Simulation summary

When the (100) surface of zinc telluride (space group P4_2/mnm) (14.8 Å thick film) is calculated with DFT (r2SCAN), the CBM depth below vacuum is 3.44 eV. When ZnTe (F-43m) is measured, the electron affinity is 3.53 eV.
When the point defect Ru_Ga in gallium arsenide (site fraction 1/16) is calculated with DFT-LDA (remark: doubtful), the total spin magnetic moment of the cell is 0.300 μ_B and the largest on-site spin moment is 0.111 μ_B.
We ran MS-PBEl on Ni substituting for Pt in V7Pt (space group Im-3m) (1 in 4) and found that its electronic density of states near the Fermi level (within about 0.4 eV) is 1.216 states/eV per atom.
When Ag3Pt4 (space group I4/mmm) is calculated with N12, the electronic density of states near the Fermi level (within about 0.4 eV) is 0.920 states/eV per atom.
When B1 indium phosphide is calculated with MN12-SX (remark: doubtful: the k-mesh, or the interpolation on it, may be too coarse), the electronic density of states near the Fermi level (within about 0.4 eV) is 0.453 states/eV per atom.
When Sc2Rh5CuB2 (space group P4/mbm) is calculated with SCAN+rVV10, the electronic density of states near the Fermi level (within about 0.4 eV) is 0.468 states/eV per atom.
When W2Ni3IrCo2 (space group Pm) is calculated with DFT (PBEsol), the mean atomic volume is 11.9 A^3/atom.
When the point defect As_Te in ZnGaAlSe3Te (space group P1) (site fraction 1/5) is calculated with DFT (r2SCAN), the substitutional energy is 1.12 eV.
We ran hybrid DFT (HSE06) on the point defect V_Ag^× in Sc4AgCu2Zn (space group R-3m) (32-atom supercell, elemental reference states) (remark: doubtful: it includes the strain energy of another functional's geometry) and found that its defect formation enthalpy ΔHf is 1.18 eV.
When the (10-10) surface of Mg3RhAl3Si2 (space group P-62m) (11.6 Å thick film) is calculated with hybrid DFT (HSE06), the electronic density of states near the Fermi level (within about 0.2 eV) is 0.273 states/eV per atom.
When the point defect Al_Zn (4-fold site) in Zn3Ga2Si3N8 (space group Cmm2) (site fraction 1/6) is calculated with DFT (PBEsol) (remark: doubtful), the total spin magnetic moment of the cell is 0.474 μ_B and the largest on-site spin moment is 0.019 μ_B.
When a two-dimensional (2D) nanosheet of ordered Hf0.75Zr0.25S0.5Se1.5 (space group Pm) (2-layer stack) is calculated with r2SCAN+D3(BJ), the E_vac − E_VBM is 6.02 eV.